In3Ga4AlSb8 in Cm, No. 8, neutral aluminum on the gallium site (Al_Ga) (site 3 of 4), periodic cell with 48 atoms | HSE06 hybrid DFT | calculated widest DOS gap near the Fermi level E_F 0.385 eV | calculated gap between the highest occupied and lowest unoccupied levels 0.385 eV
BaRh4O8 in R-3m | M08-HX | calculated widest DOS gap near the Fermi level E_F 3.426 eV
MnIn2S2Se2 in C2, No. 5, neutral sulfur monovacancy (V_S), periodic cell with 35 atoms | r2SCAN meta-GGA | calculated widest DOS gap near the Fermi level E_F 1.623 eV | calculated gap between the highest occupied and lowest unoccupied levels 1.623 eV
InGa3P2Sb2 in P-4m2 | r2SCAN meta-GGA | calculated widest DOS gap near the Fermi level E_F 0.400 eV | calculated gap between the highest occupied and lowest unoccupied levels 0.400 eV
Ca2SnGeSe4 in P2/m, No. 10, neutral selenium monovacancy (V_Se) (next to 3 Ca, 1 Ge and 2 Sn), periodic cell with 32 atoms | DD-RSH-CAM | calculated widest DOS gap near the Fermi level E_F 1.508 eV | calculated gap between the highest occupied and lowest unoccupied levels 1.508 eV
ZnRhF6 in R-3 | HISS (remark: doubtful) | calculated widest DOS gap near the Fermi level E_F 3.437 eV
CuF3, oxygen-on-fluorine substitution (O_F) in a sheet, 1 out of 24 | HSE06 hybrid DFT | calculated widest DOS gap near the Fermi level E_F 3.405 eV | calculated gap between the highest occupied and lowest unoccupied levels 3.405 eV | net spin magnetisation per cell 17 Bohr magnetons | maximum atom-resolved spin moment 1.351 Bohr magnetons
SrSc2Te4 in P21/m, No. 11, silver-on-strontium substitution (Ag_Sr), 1 out of 4 | HSE06 hybrid DFT | calculated widest DOS gap near the Fermi level E_F 0.753 eV | calculated gap between the highest occupied and lowest unoccupied levels 0.000 eV
Mo2SSeTe2 in Pm | HSE06 hybrid DFT | calculated widest DOS gap near the Fermi level E_F 1.109 eV | calculated gap between the highest occupied and lowest unoccupied levels 1.109 eV
ilmenite-type MgGeO3 | DD-r²SCANH | calculated widest DOS gap near the Fermi level E_F 7.409 eV | calculated gap between the highest occupied and lowest unoccupied levels 7.409 eV [experimental value: MgGeO3 (Pbca): optical gap 5.68 eV (polycrystal, 295 K, diffuse reflectance)]
ScIn2AlN4 in R3m, No. 160 | HSE06 hybrid DFT | calculated widest DOS gap near the Fermi level E_F 2.781 eV | calculated gap between the highest occupied and lowest unoccupied levels 2.781 eV
Zr3Ti2S10 in P-1, No. 2 | HSE06+D3(BJ) | calculated widest DOS gap near the Fermi level E_F 1.231 eV | calculated gap between the highest occupied and lowest unoccupied levels 1.231 eV
SrGeBr4 in C2, No. 5 | sX-LDA | calculated widest DOS gap near the Fermi level E_F 3.507 eV | calculated gap between the highest occupied and lowest unoccupied levels 3.507 eV
Na3AlAs2 in Ibam, No. 72, phosphorus-on-arsenic substitution (P_As), 1 out of 16 | DD-r²SCANH | calculated widest DOS gap near the Fermi level E_F 2.199 eV | calculated gap between the highest occupied and lowest unoccupied levels 2.199 eV
CdSiP2 chalcopyrite | B3LYP | calculated widest DOS gap near the Fermi level E_F 2.678 eV | calculated gap between the highest occupied and lowest unoccupied levels 2.678 eV [experimental value: band gap 2.2 eV]
ZrTiSnS6 in P3m1, No. 156 | HSE03 | calculated widest DOS gap near the Fermi level E_F 1.060 eV | calculated gap between the highest occupied and lowest unoccupied levels 1.060 eV
2H-YCuO2 in P63/mmc, Sc substituting for Y, 1 in 8 | HISS | calculated widest DOS gap near the Fermi level E_F 4.465 eV | calculated gap between the highest occupied and lowest unoccupied levels 4.465 eV [experimental value: undoped YCuO2 (phase not stated): optical gap 3.5 eV]
Cd5ZnSe6 in P3m1, No. 156 | HSE06 hybrid DFT | calculated widest DOS gap near the Fermi level E_F 1.600 eV | calculated gap between the highest occupied and lowest unoccupied levels 1.600 eV
Ca4Al6O13 in I-43m, Ni substituting for Al, 1 in 12 | DD-RSH-CAM | calculated widest DOS gap near the Fermi level E_F 7.861 eV | calculated gap between the highest occupied and lowest unoccupied levels 7.861 eV | net spin magnetisation per cell 3 Bohr magnetons | maximum atom-resolved spin moment 2.458 Bohr magnetons
In3Ga2Al3As8 in Cm, No. 8, neutral indium monovacancy (V_In) (site 2 of 3), periodic cell with 48 atoms | HSE06 hybrid DFT | calculated widest DOS gap near the Fermi level E_F 0.936 eV | calculated gap between the highest occupied and lowest unoccupied levels 0.000 eV
SrAgBiSe3 in P21/m, No. 11, tin-on-bismuth substitution (Sn_Bi), 1 out of 4 | AM05 | calculated widest DOS gap near the Fermi level E_F 0.784 eV | calculated gap between the highest occupied and lowest unoccupied levels 0.000 eV
KFeO2 in I-42d, No. 122 | B3PW91 | calculated widest DOS gap near the Fermi level E_F 4.519 eV | calculated gap between the highest occupied and lowest unoccupied levels 4.519 eV | maximum atom-resolved spin moment 3.912 Bohr magnetons [experimental value: KFeO2 (Pbca): ordered moment 3.91 μB (for Fe, neutron powder diffraction)]
TlBC4N4 in C2/c, neutral Ar interstitial, 40-atom cell | SCAN+rVV10 | calculated widest DOS gap near the Fermi level E_F 5.703 eV | calculated gap between the highest occupied and lowest unoccupied levels 5.703 eV
In4Se3S in P3m1, No. 156 | rSCAN | calculated widest DOS gap near the Fermi level E_F 0.851 eV | calculated gap between the highest occupied and lowest unoccupied levels 0.851 eV